Computed values

| crystal | space group | system | theory | result | measured |
|---|---|---|---|---|---|
| IrPt<sub>7</sub> | Cmmm | neutral iridium-site vacancy, 32-site supercell | DFT (PBEsol) | mean outward relaxation of the nearest neighbours around the defect -0.034 Å; maximum host-atom displacement 0.056 Å | - |
| SnGe<sub>2</sub>Si<sub>3</sub>N<sub>8</sub> | C2 | - | DFT (PBEsol) | lattice parameter along the a axis 9.480 Å; b 6.800 Å; lattice constant c 6.641 Å | - |
| FeCoNi | I4mm | - | DFT (PBE) | V/N 11.2 A^3/atom | - |
| Ta<sub>2</sub>NbC<sub>3</sub> | Immm | - | DFT-LDA | average DOS within approximately ±0.2 eV of the Fermi level 0.314 states/eV per atom | - |
| SnHfNb<sub>2</sub>S<sub>8</sub> | P3m1 | neutral niobium interstitial, 48-site supercell | r2SCAN+D3(BJ) | average DOS within approximately ±0.4 eV of the Fermi level 0.346 states/eV per atom | - |
| GaAlAs2 | F-43m | - | DFT (PBEsol) | lattice parameter along the a axis 11.34 Å | - |
| Cs2AgInCl6 double perovskite | Fm-3m, cubic | chlorine-site selenium (SeCl), doped with 8.33% selenium | DFT (PBE) | calculated largest energy gap near the Fermi level 0.477 eV; calculated energy of the lowest unoccupied state relative to the highest occupied state 0.000 eV | - |
| chalcopyrite CuGaSe<sub>2</sub> | I-42d | - | DFT (PBE) | V/N 22.7 A^3/atom | volume = 21.76 Å³/atom (293 K, diffraction) |